DFT results

Cu₄SnP₁₀ (R3m), O(P) center (site 1 of 4), 1 in 20; r2SCAN; lattice constant a 7.216 Å; lattice constant c 17.58 Å; mean distance from the doped site to its 4 nearest neighbours 2.375 Å; change in volume per atom -2.013 %
SnPtSe₄ (P2/c); rev-vdW-DF2; lattice constant a 5.782 Å; lattice constant b 7.641 Å; lattice constant c 6.555 Å; density 7.257 g/cm³; mean distance to the nearest neighbour 2.570 Å; β of the conventional cell 95.70 °
WVS2Se2 (P-6m2); PBE+D3(BJ); lattice constant a 3.217 Å; lattice constant c 12.10 Å
ordered SrHf₀.₅Ti₀.₅O₃ (I4/m); PBEsol; lattice constant a 5.600 Å; lattice constant c 8.042 Å; density 6.551 g/cm³; mean distance to the nearest neighbour 2.098 Å; shortest distance between two atoms 1.959 Å
MnZnS₂ (P3m1), Fe(Mn) center, 1 in 9; PBEsol (remark: not the ground state); lattice constant a 3.833 Å; lattice constant c 6.307 Å; mean distance from the doped site to its 4 nearest neighbours 2.312 Å; change in volume per atom -0.967 %
Cs₃Y₃N₂ (P6̄2m), O(N) center, 1 in 6; PBE; lattice constant a 6.969 Å; lattice constant c 7.437 Å; mean distance from the doped site to its 3 nearest neighbours 2.294 Å; change in volume per atom -1.715 %
AgCu₄Al₅ (Cm); PBEsol; lattice constant a 12.19 Å; lattice constant b 4.098 Å; lattice constant c 6.951 Å; density 5.768 g/cm³; mean distance to the nearest neighbour 2.470 Å; β of the conventional cell 124.5 °
ordered MgTe₀.₅Se₀.₅ (P4̄m2); PBEsol; lattice constant a 4.383 Å; lattice constant c 6.161 Å; density 3.581 g/cm³; mean distance to the nearest neighbour 2.642 Å; mean distance from Te to its 4 nearest neighbours 2.759 Å
Au₃AsS₃ (R3c), Pb(As) center, 1 in 4; PBEsol; lattice constant a 10.47 Å; lattice constant c 9.224 Å; mean distance from the doped site to its 3 nearest neighbours 2.728 Å; change in volume per atom 1.141 %
Ti₃CN₂ (P3̄m1); PBE; lattice constant a 3.025 Å; lattice constant c 7.409 Å; density 5.192 g/cm³; mean distance to the nearest neighbour 2.128 Å; shortest distance between two atoms 2.123 Å
HfTi₂N₃ (P2/m), S(N) center (site 4 of 4), 1 in 12; PBE; lattice constant a 5.408 Å; lattice constant b 3.147 Å; lattice constant c 7.669 Å; mean distance from the doped site to its 6 nearest neighbours 2.385 Å; change in volume per atom 4.590 %
beta-lithium gallate; r2SCAN; lattice constant a 5.411 Å; lattice constant b 6.355 Å; lattice constant c 5.008 Å; density 4.191 g/cm³; mean distance to the nearest neighbour 1.879 Å; mean distance from Ga to its 4 nearest neighbours 1.857 Å; vs experiment: a = 5.406, c = 5.013 Å (on the paper's own axes), density 4.19 g/cm³ (orthorhombic, class 2mm)
lithium gallium telluride (LiGaTe₂) (R3m); PBE; lattice constant a 4.411 Å; lattice constant c 21.82 Å
C15 HfV₂ (Fd3̄m); r2SCAN; lattice constant a 7.291 Å; vs experiment: a = 7.387 Å (diffraction)
hexagonal-diamond germanium (P6₃/mmc), Si(Ge) center, 1 in 36; PBEsol; lattice constant a 4.001 Å; lattice constant c 6.601 Å; mean distance from the doped site to its 4 nearest neighbours 2.420 Å; change in volume per atom -0.386 %
Cd₃S₂Se (P3m1), I(Se) center (site 2 of 2), 1 in 6; PBEsol; lattice constant a 4.216 Å; lattice constant c 20.70 Å; mean distance from the doped site to its 4 nearest neighbours 2.987 Å; change in volume per atom 2.430 %
Ti, (11-20) film, about 7 Å thick; PBEsol; lattice constant a 4.578 Å; lattice constant b 5.017 Å; mean distance to the nearest neighbour 2.722 Å; height between the outermost atoms 5.596 Å
Li₃Ag₃Sn₂ (Pmmm); PBEsol; lattice constant a 4.073 Å; lattice constant b 4.208 Å; lattice constant c 8.127 Å
SnBi (I4̄m2); PBE; lattice constant a 6.203 Å; lattice constant c 3.290 Å; density 8.595 g/cm³; mean distance to the nearest neighbour 3.209 Å; shortest distance between two atoms 3.209 Å
Cd₃SeTe₂ (C2); PBEsol; lattice constant a 7.542 Å; lattice constant b 4.496 Å; lattice constant c 10.07 Å
Mg₃GaAlO₆ (R3m), F(O) center (site 4 of 6), 1 in 24; PBE; lattice constant a 3.241 Å; lattice constant c 41.19 Å; mean distance from the doped site to its 3 nearest neighbours 1.954 Å; change in volume per atom 1.674 %
ordered Hf₀.₂₅Ti₀.₇₅N (Cmmm), Pb(Ti) center (site 2 of 2), 8.33% Pb; r2SCAN; lattice constant a 6.153 Å; lattice constant b 8.761 Å; lattice constant c 3.134 Å; mean distance from the doped site to its 6 nearest neighbours 2.339 Å; change in volume per atom 4.878 %
ordered NbMoS₀.₅Se₃.₅ (P3m1), Te(Se) center (site 5 of 7), 1 in 21; PBE+D3(BJ); lattice constant a 3.344 Å; lattice constant c 25.17 Å; mean distance from the doped site to its 3 nearest neighbours 2.713 Å; change in volume per atom 0.880 %
TaGeSi (P3₂12), Al(Si) center, 11.1% Al; PBEsol; lattice constant a 4.855 Å; lattice constant c 6.674 Å; mean distance from the doped site to its 10 nearest neighbours 2.749 Å; change in volume per atom 0.533 %
Nb₆AsP₅ (Cm), Zr(Nb) center (site 4 of 6), 1 in 18; PBE; lattice constant a 12.03 Å; lattice constant b 3.379 Å; lattice constant c 10.09 Å; mean distance from the doped site to its 6 nearest neighbours 2.621 Å; change in volume per atom 0.852 %
SnGeO4 (P21/c), In substituting for Sn, 25% In; PBE; lattice constant a 5.570 Å; lattice constant b 4.703 Å; lattice constant c 5.564 Å; mean distance from the doped site to its 6 nearest neighbours 2.144 Å; change in volume per atom 1.135 %
SrMg2N2 (P-3m1), Sb substituting for Mg, 25% Sb; PBE; lattice constant a 3.573 Å; lattice constant c 7.546 Å; mean distance from the doped site to its 4 nearest neighbours 2.637 Å; change in volume per atom 13.70 %
MgZnSnGeO6 (R3), In substituting for Zn, 1 in 4; PBEsol; lattice constant a 5.199 Å; lattice constant c 14.02 Å; mean distance from the doped site to its 3 nearest neighbours 2.103 Å; change in volume per atom 2.863 %
ordered InGa₀.₅Al₀.₅O₃ (P6̄m2), Ge(In) center, 1 in 8; PBEsol; lattice constant a 3.276 Å; lattice constant c 11.99 Å; mean distance from the doped site to its 6 nearest neighbours 1.970 Å; change in volume per atom -0.813 %
CoPtNiAl₃ (C2/m), Pd(Pt) center, 1 in 4; PBE; lattice constant a 8.276 Å; lattice constant b 6.053 Å; lattice constant c 6.541 Å; mean distance from the doped site to its 14 nearest neighbours 2.749 Å; change in volume per atom -0.143 %
rhombohedral antimony telluride (R3̄m), As(Te) center (6-fold site), 1 in 21; PBE+D3(BJ); lattice constant a 4.245 Å; lattice constant c 30.00 Å; mean distance from the doped site to its 6 nearest neighbours 2.958 Å; change in volume per atom -1.835 %
TiVSi₂ (Cmmm); PBEsol; lattice constant a 3.436 Å; lattice constant b 4.195 Å; lattice constant c 7.424 Å; density 4.810 g/cm³; mean distance to the nearest neighbour 2.504 Å; shortest distance between two atoms 2.478 Å